Simulation summary

formula & symmetry & case & theory & theoretical band gap [eV] & lab value \\
\hline
B4Co2FeNi & No. 6 & +2% biaxial strain parallel to (010) & PBEsol & 0.00 & - \\
K2SbNbO6 & Pmm2 & - & HSE03 & 2.02 & - \\
Al2Ga5InSe8 & No. 156 & - & HSE06@PBE & 1.59 & - \\
HgMg2SeTe2 & P3m1 & +1.2% biaxial strain in the (0001) plane & HSE06@PBE & 1.16 & - \\
BGa2N4Sc & No. 8 & - & HSEsol & 3.29 & - \\
Cu2S3Sc2Se & No. 5 & at 1 GPa & PBEsol & 1.10 & - \\
cubic strontium fluoride & No. 225 & +2% biaxial strain parallel to (110) & HSE06@PBE & 8.93 & - \\
Ge2STe & No. 6 & - & r2SCAN+SOC & 0.00 & - \\
In7GaN8 & P3m1 & - & PBEsol & 0.00 & - \\
GeNi4Si3Ti4 & No. 6 & at 4 GPa & PBE & 0.00 & - \\
Ga7N2P5 & No. 160 & biaxially strained by +1.5% in the (0001) plane, cell otherwise fixed & LDA & 0.00 & - \\
HfZr3O8 & Pmmm & on the lattice of HfTi3O8 & PBEsol & 3.94 & - \\
InPdSi & No. 107 & - & PW91 & 0.00 & - \\
Hg3S2Se & No. 156 & constrained to the Cd3S2Se lattice & PBEsol & 0.00 & - \\
In4Te2SeS & P3m1 & -4.5% biaxial strain in the (0001) plane & PBE0 & 1.58 & - \\
MgO2Zn & No. 123 & -0.75% biaxial strain parallel to (001) & GW (G₀W₀@PBE) & 3.47 & MgO2Zn (alloy, P63mc): band gap = 4.5 eV (film) \\
Al3C3Sc & No. 194 & - & HSE06 & 0.73 & - \\
IIn4SSe2 & No. 8 & at 1 GPa & rev-vdW-DF2 & 0.00 & - \\
MoReS2Se2 & No. 187 & +1.5% strain applied along the [11-20] axis & PBE+D3(BJ) & 0.00 & - \\
CoCrSi2 & No. 4 & under +2.25% shear between [001] and [010] & PBE & 0.00 & - \\
O6Pb2SnTi & No. 107 & - & HSE06 & 3.31 & - \\
KSbS2 & R-3m & - & GW (G₀W₀@PBEsol) & 1.56 & KSbS2 (C2/c): band gap = 1.67 eV (polycrystal, 300 K, database entry flagged as not calculated) \\
CuLiNa2Se2 & No. 187 & - & AM05 & 0.30 & - \\
Ba4HfO12Pb2Sn & No. 123 & - & PBEsol & 0.51 & - \\
As5Ga3In3P & No. 25 & +0.75% strain applied along the [001] axis & r²SCAN & 0.41 & - \\
BaSnF6 & R-3 & +1.5% biaxial strain in the (0001) plane, other dimensions held & HSE06@PBE & 7.64 & - \\
C2SiZr & No. 156 & ordered P3m1 structure with 25% unlike-atom pairs & HSE06@PBE & 1.42 & - \\
CoNi3Si4 & No. 6 & +4.5% biaxial strain parallel to (010) & PBE & 0.00 & - \\
BN (boron nitride) & No. 187 & +2% biaxial strain parallel to (0001) & rev-vdW-DF2 & 4.18 & unstrained BN (P-6m2): optical gap = 6.04 eV (deep-UV cryogenic micro-photoluminescence of the exciton) \\
NaAsF6 (sodium hexafluoroarsenate) & No. 148 & - & PBE0@PBE & 8.55 & - \\
rhombohedral BaTiO3 & R3m & +1.6% uniaxial strain along [0001], other dimensions held & PBE & 2.74 & BaTiO3 (P4mm): band gap = 3.1 eV (undoped, approximate) \\
GeO12Si4Sn & No. 5 & biaxially strained by +2% in the (001) plane, cell otherwise fixed & PBE & 3.61 & - \\